DFT results

crystal; space group; case; method; remark; result; measured
Y5Ge3; P63/mcm, hexagonal; Sn atom occupying a Ge lattice site, 1/12 substitution; PBEsol; -; N(E) within ~0.4 eV of EF 0.648 states/eV per atom; -
LaIr2Ga2; I4/mmm, tetragonal; Ge atom occupying a Ga lattice site, 1/10 substitution; SG4; doubtful: it includes the strain energy of another functional's geometry; energy of substitution -0.48 eV; -
YPt2Cu; P4/mmm, tetragonal; neutral Pt vacancy, supercell size: 32 atoms; SG4; doubtful; N(E) within ~0.4 eV of EF 0.226 states/eV per atom; -
AgInS2; Pna21, orthorhombic; -; r2SCAN; -; volume 24.6 Å^3/atom; volume = 24.22 Å³/atom (diffraction)
V2CdBr6; C2/m, monoclinic; 2D sheet, 2 layers thick; HSE12; not the ground state; calculated Eg 3.95 eV; -
SrMgPd; -; (100) film, about 8 Å thick, with Au for the outermost Pd; PBEsol; -; "average nearest-neighbor distance ⟨dNN⟩ 2.832 Å; vertical distance between the top and bottom atoms 6.689 Å; first-neighbor distance from a substitutional site to the film's host atoms 2.634 Å"; -
YAg2Al2; P4/nmm; (110) surface, 4.2 Å film; N12; -; workfunction 3.81 eV; -
CsKNa2Te2; P-3m1; (10-10) surface, 18.5 Å film; mBEEF; -; calculated Eg 1.67 eV; -
Mo3Pt2Cu3; P-4m2; neutral Mo-on-Cu antisite (next to 4 Cu, 4 Mo and 4 Pt), 32-atom cell, from the pure elements; PET-OMAD-S (machine-learned potential); -; defect formation enthalpy ΔHf -0.37 eV; -
BaPtPdIn2 (100) surface; P4/nmm, tetragonal; 4.7 Å thick; r2SCAN; doubtful; N(E) within ~0.2 eV of EF 0.436 states/eV per atom; -
Ta4NbMo3; Pmmm; neutral Ta-on-Nb antisite, 32-atom cell, from the pure elements; r2SCAN; -; defect formation enthalpy ΔHf -0.02 eV; -
WMoSe2Te2; P-3m1, trigonal; Nb atom occupying a W lattice site, 1/6 substitution; r2SCAN; doubtful; "net spin magnetic moment per cell 0.206 Bohr magnetons; maximum spin magnetic moment on a single atom 0.047 Bohr magnetons"; -
MnCd6; Cmcm; -; PBEsol; -; volume 19.9 Å^3/atom; -
BaCuSnSb; P21/m, monoclinic; neutral Ba vacancy, pure-element reservoirs, 32-atom supercell; PBEsol; -; defect formation enthalpy ΔHf 3.35 eV; -
Mo7RuN8; P3m1, trigonal; neutral Mo vacancy (site 1 of 3), supercell size: 32 atoms; HSE06; -; N(E) within ~0.4 eV of EF 0.268 states/eV per atom; -
ZrAuGa2; P4/mmm, tetragonal; Al atom occupying a Ga lattice site, 1/16 substitution; PBEsol; -; energy of substitution -0.07 eV; -